HgCdTe2 [R3m] was studied in DFT (PBE), where its energy relative to the P-4m2 order equals -0.792 meV/atom.
NbW3 [Pm-3m] was studied in PET-OMat-S (machine-learned potential), where its lowest optical phonon at the zone centre (negative if imaginary) equals 82.59 cm⁻¹.
Sb2Se3 [Pnma] (uniaxial strain ∥ [010]: +3%) was studied in PBE+D3(BJ), where its longest distance from Sb to its first shell of neighbours equals 3.125 Å and its mean transverse strain equals -1.018 %.
Within DFT (PBEsol), ScCu2GaO4 [P-31m] is found to have a mean electron effective mass of 0.61 m_e.
CrNbO4 [Cmmm] was studied in DFT (PBE), where its volume equals 11.0 Å³/atom.
Within rev-vdW-DF2, Sn3ZnO4 [C2/m] is found to have a volume of 17.1 Å³/atom.
Within PBE+D3(BJ), SnPtS4 [C2/m] is found to have a mean distance from the S site to its 3 nearest neighbours of 2.487 Å.
antifluorite Na2O was studied in DFT (PBEsol), where its lattice constant a equals 5.529 Å, its density equals 2.436 g/cm³ and its mean distance to the nearest neighbour equals 2.394 Å. In experiments on it, a = 5.55 Å (fluorite, X-ray diffraction) and the density is 2.36 g/cm³.
Within DFT-LDA, Zr2TaCo3 [Cm] (remark: doubtful: it includes the strain energy of another functional's geometry) is found to have a formation energy of -0.20 eV/atom.
ScCu2AlO4 [P-3m1] was studied in SevenNet-l3i5 (machine-learned potential) (remark: without LO-TO splitting), where its highest zone-center phonon frequency equals 747 cm-1.
Within DFT (PBEsol), GaAlO3 [Cm] ((100) in-plane biaxial strain of -2.4%) (remark: doubtful) is found to have a hole mass (harmonic mean over directions) of 3.687 m_e.
Sr2SnTiO6 [Pmm2] (on the lattice of Ba2SnTiO6) was studied in HSE06 hybrid DFT, where its theoretical smallest direct gap equals 4.182 eV.
K4Ag2AsBi [Amm2] ((001) in-plane biaxial strain of -1.5%) was studied in DFT (PBEsol), where its lowest optical phonon at the zone centre (negative if imaginary) equals 53.47 cm⁻¹.
Within DFT (PBEsol), RuCo3Si8 [Cmmm] ((001) in-plane biaxial strain of -1.5%) is found to have a longest distance from Ru to its first shell of neighbours of 2.406 Å and a strain normal to the (001) plane of 1.679 %.
Within DFT (PBEsol), rock salt PbTe is found to have a volume of 33.4 Å³/atom. Experimentally, it has a volume of 33.73 Å³/atom (diffraction).
Within DFT (PBEsol), a sheet of PtSSe (+2.4% biaxial strain in its plane) (remark: doubtful) is found to have an electron affinity of 4.65 eV.
Within DFT (PBE), Co3Cu3Cd2N2 [P-4m2] is found to have a lattice constant a of 3.898 Å, a lattice constant c of 7.856 Å, a density of 8.629 g/cm³, a mean distance to the nearest neighbour of 2.101 Å, a shortest distance from Co to its first shell of neighbours of 1.896 Å and a longest distance from Co to its first shell of neighbours of 1.949 Å.
PtCoNiAl [P4mm] was studied in DFT (PBEsol), where its net magnetic moment equals 0.35 μB/atom.
Within DFT (PBEsol), TlVCGe [R3m] is found to have a formation energy of 0.95 eV/atom.
InGa5N6 [P3m1] was studied in DFT (PBE), where its theoretical smallest direct gap equals 0.685 eV.
Within r2SCAN meta-GGA, Sr2AlTaO6 [P4/mmm] ((110) in-plane biaxial strain of +1.5%) is found to have a volume of 12.3 Å³/atom.
GeSi7 [Cm] was studied in DFT (PBEsol), where its lattice constant a equals 12.82 Å, its lattice constant b equals 3.869 Å, its lattice constant c equals 6.695 Å, its density equals 2.734 g/cm³, its mean distance to the nearest neighbour equals 2.358 Å and its β of the conventional cell equals 100.0 °.
InGa2AlO6 [R3] ((0001) plane strained biaxially by +1.5%, remaining dimensions unchanged) was studied in DFT (PBE), where its mean electron effective mass equals 0.22 m_e.
Within DFT (PBEsol), FeNiTe2 [P-3m1] ((10-10) plane strained biaxially by -4.5%, remaining dimensions unchanged) is found to have a mean distance to the nearest neighbour of 2.489 Å, a shortest distance from Ni to its first shell of neighbours of 2.489 Å and a longest distance from Ni to its first shell of neighbours of 2.570 Å.
Within PET-OMat-S (machine-learned potential), Mg2SnGeN4 [Pc] ((001) in-plane biaxial strain of +2%) is found to have an energy relative to the unstrained cell of 7.888 meV/atom and a mean in-plane stress, positive in tension of 4.756 GPa.
ZrSnS4 [Cmmm] was studied in DFT (PBEsol), where its formation energy equals -0.89 eV/atom.
Within r2SCAN meta-GGA, InGa3Al2N6 [Cm] ((001) in-plane biaxial strain of +1%) (remark: doubtful) is found to have a hole mass (harmonic mean over directions) of 0.647 m_e.
Within PBE+D3(BJ), Ta2WMoSe8 [Pmm2] (+2.4% biaxial strain in the (010) plane) (remark: doubtful) is found to have a density of states within about 0.4 eV of the Fermi level of 0.464 states/eV per atom.
Within SevenNet-l3i5 (machine-learned potential), Fe7Co [Im-3m] (+1% biaxial strain in the (001) plane) is found to have a volume of 11.7 Å³/atom.
Cs2CO3 [P63/mcm] was studied in HSE06@PBE, where its theoretical band gap equals 5.08 eV.
Within GFN1-xTB (tight binding), WS2 [P63/mmc] (uniaxial strain ∥ [11-20]: +1%) is found to have a lowest optical phonon at the zone centre (negative if imaginary) of 22.52 cm⁻¹.
zinc blende SiGe was studied in r2SCAN meta-GGA (remark: doubtful: it includes the strain energy of another functional's geometry), where its energy relative to the P3m1 structure equals 3.84 meV/atom.